Computed values

In4AlP5 (space group I-4m2) was studied in N12-SX, where its calculated bandgap energy equals 2.01 eV. As measured, Al0.2In0.8P (P63mc) has a band gap of 1.8 eV (nanostructure, 300 K, broad cathodoluminescence peak assigned to the shell).
Within r²SCAN+D3(BJ), TiCl2 (space group Fmm2) (+1% biaxial strain in the (010) plane) is found to have a calculated bandgap energy of 0.87 eV.